Mo4SSe4Te3 (P3m1, #156), (0001) biaxial strain, ε = +1% by PBE+D3(BJ) (remark: without LO-TO splitting) -> maximum zone-center phonon frequency (no LO-TO splitting) 399 1/cm
Cu-Ag-Sn compound Cu3Ag3Sn2 (Pmm2, #25), (001) biaxial strain, ε = +1% by GGA-PBEsol -> maximum first-shell bond length around silver 3.017 Å, out-of-plane strain ε_⊥ for the (001) orientation -1.301 %
SSe3W2, 2D sheet, uniaxially strained in-plane by +1.6%, normal to a shortest lattice vector by r²SCAN -> effective mass of electrons 0.31 m₀
LaAgO2 (R-3m) by LDA -> average volume per atom 18.4 Å³/atom
Br3ClRb4 (Pm-3m, #221) by MS2 -> calculated smallest direct gap 4.972 eV
tantalum niobium oxide (TaNbO5) (Pmm2, #25), (001) biaxial strain, ε = +1% by GGA-PBE -> maximum first-shell bond length around oxygen 2.109 Å, out-of-plane strain ε_⊥ for the (001) orientation -0.674 %
SSe3TaW (P3m1, #156) by LDA -> electronic DOS in a window of about ±0.2 eV centered on the Fermi energy 0.449 states/eV per atom
potassium bismuth niobium oxide (K2BiNbO6) (Fm-3m, #225) by GGA-PBE -> calculated energy band gap 0.19 eV
ZrN (zirconium(III) nitride) (P63/mmc, #194), (11-20) biaxial strain, ε = -1% by r²SCAN (remark: doubtful) -> ⟨v_F⟩ 4.727 10⁵ m/s
magnesium cadmium sulfide (MgCd3S4) (Amm2, #38), -4.5% strain along [001], no Poisson relaxation by GGA-PBE -> average nearest-neighbor distance 2.477 Å, shortest bond length from Mg to its first coordination sphere 2.438 Å, maximum first-shell bond length around magnesium 2.449 Å
MnCoSi (Pnma) by GGA-PBEsol -> electronic DOS in a window of about ±0.4 eV centered on the Fermi energy 0.736 states/eV per atom, spin polarisation near the Fermi level -18.17 %, largest on-site spin moment 2.718 μ_B [experimental value: ordered moment = 2.6 μB (for Mn, at 4.2 K, by neutron diffraction)]
BiSbO4 (bismuth antimonate) (P-4m2, #115) by PW91 (remark: doubtful) -> electronic DOS in a window of about ±0.2 eV centered on the Fermi energy 0.214 states/eV per atom
LiSbF4 (R-3m) by GGA-PBE -> K_0 51 GPa
CCsPTi2 (P4mm, #99) by GGA-PBEsol -> average volume per atom 23.8 Å³/atom
MgI2, sheet by MS2 -> IP 6.73 eV
AgLaSeTe (R3m, #160), under an applied pressure of 1 GPa by HSE06@PBE (remark: doubtful: the cells may differ in a second way, such as a distortion that only some of them made, so their differences needn't come from the stated change) -> calculated energy band gap 1.71 eV
zinc-blende ZnS (F-43m) by PET-MAD-S 1.6 (machine-learned potential) -> energy per atom referenced to form 1 in space group P63mc -1.74 meV atom⁻¹
SSe4SnZn4 (C2/m, #12) by PET-OMat-S (machine-learned potential) -> formation energy -0.42 eV per atom
C6HfNb2Ta2Ti (P3m1, #156), +2.4% strain along [0001], no Poisson relaxation by r²SCAN+SOC -> electronic DOS in a window of about ±0.4 eV centered on the Fermi energy 0.296 states/eV per atom
GeRu4Si (P-6m2, #187) by r²SCAN+rVV10 -> electronic DOS in a window of about ±0.2 eV centered on the Fermi energy 0.869 states/eV per atom, spin polarisation near the Fermi level -47.66 %, largest on-site spin moment 1.060 μ_B
orthorhombic Li2NiO2 by MACE-MPA-0 (machine-learned potential) (remark: doubtful: it relaxed to a cell whose proportions differ from the given one's by over 8%) -> K_0 66 GPa
C2SiW (P63mc, #186) by LDA -> formation energy 0.30 eV per atom
Ruddlesden–Popper Cl2Co2O5Sr3 by PBE+D3(BJ) -> electronic DOS in a window of about ±0.4 eV centered on the Fermi energy 0.576 states/eV per atom, spin polarisation near the Fermi level -67.32 %
rock-salt lanthanum monoarsenide (Fm-3m, #225), +1% strain along [111], no Poisson relaxation by GGA-PBEsol -> energy relative to the unstrained structure 0.928 meV atom⁻¹, σ (uniaxial, tension positive) 1.087 GPa
Mg2N4SiSn (C2, #5), under an applied pressure of 8 GPa by r²SCAN -> average volume per atom 11.6 Å³/atom
Ga6PAs5 (P3m1), on the lattice of Al6PAs5 by PBEsol+D3(BJ) -> effective mass of electrons 0.03 m₀
CdS (cadmium monosulfide) (P63mc, #186) by PET-OMat-S (machine-learned potential) -> formation energy -0.65 eV per atom [experimental value: CdS (ZnS type): formation enthalpy = -162 kJ/mol]
Sr2BN2Cl (R-3m) by GGA-PBEsol -> effective mass of electrons 0.41 m₀
potassium bismuth tin oxide (KBiSn2O6) (P4/mmm, #123) by PBE0 -> calculated smallest direct gap 5.117 eV
Ge2Sb2STe4 (Cm) by PET-OMAD-S (machine-learned potential) -> formation energy -0.08 eV per atom
tantalum chromium nitride (TaCrN2) (P-6m2, #187) by MACE-MPA-0 (machine-learned potential) -> wavenumber of the lowest-lying optical phonon at the Brillouin zone centre (negative if imaginary) 131.2 1/cm
BrMoN (Cmmm, #65), under an applied pressure of 6 GPa by GGA-PBE -> lattice constant a 6.570 Å, unit-cell edge length b 9.347 Å, lattice parameter c 3.086 Å, mass density 6.654 g/cm^3, average nearest-neighbor distance 2.174 Å